HSE06 run on monoclinic Pd10Mn (C2/m) finished: theoretical band gap = 0.0 eV
HSE06 run on ScZrPtPd (F-43m), (110) surface, 9.3 Å film finished: theoretical band gap = 0.0 eV
HSE06 run on monoclinic InAgKCl6 (C2) finished: theoretical band gap = 0.0 eV
HSEsol run on orthorhombic Mo8WNb3 (Immm) finished: theoretical band gap = 0.0 eV
HISS run on PtRhMnMg, film, in (110) orientation,, slab thickness of about 9 Å finished: theoretical band gap = 0.0 eV
r2SCAN run on Fe (R-3m), (0001) surface, 7.7 Å film finished: theoretical band gap = 0.0 eV; vs measured: bulk Fe (Im-3m): band gap 0 eV (a metal, no gap)
WC run on tetragonal NiZrSi (P4/nmm) finished: theoretical band gap = 0.0 eV
PBEsol run on Hf2SiAsTe2 (P-4m2), sheet, 2 layers finished: theoretical band gap = 0.0 eV